Q: What does r²SCAN give for Th3Au [P4/mmm]?
A: The volume is 29 Å³ per atom.

Q: What does r2SCAN+rVV10 give for La2IrAu [Fm-3m]?
A: The volume is 24 Å³ per atom.

Q: What does r2SCAN+rVV10 give for K3CuO2 [I4/mmm]?
A: The volume is 21 Å³ per atom.

Task: estimate the PBEsol result for SrAl2GeO6 [P-1].
Answer: volume 12 Å³ per atom

Q: What does r²SCAN give for Tl3SeBr [Pnma]?
A: The volume is 34 Å³ per atom.

Q: What does r²SCAN give for Cu5Zn3S6 [Cm]?
A: The volume is 17 Å³ per atom.

Q: What does r²SCAN give for Li3InO3 [P-31m]?
A: The volume is 10 Å³ per atom.
Experiment gives Li3InO3 (P-3c1) a volume of 9.91 Å³/atom (diffraction).

Q: What does PBE0 give for Bi2Si6O15 [P63/m]?
A: The volume is 14 Å³ per atom.

Task: estimate the PBE result for AlB2-type ThAl2.
Answer: volume 23 Å³ per atom
Experiment gives it a volume of 23.13 Å³/atom (diffraction).

Q: What does r²SCAN give for BaCu4S3 [Cmcm]?
A: The volume is 18 Å³ per atom.
Measurements on it find a volume of 18.24 Å³/atom (diffraction).

Task: estimate the r2SCAN+rVV10 result for TlInCl6 [C2/m].
Answer: volume 26 Å³ per atom

Q: What does r2SCAN+rVV10 give for TiNF [R-3m]?
A: The volume is 11 Å³ per atom.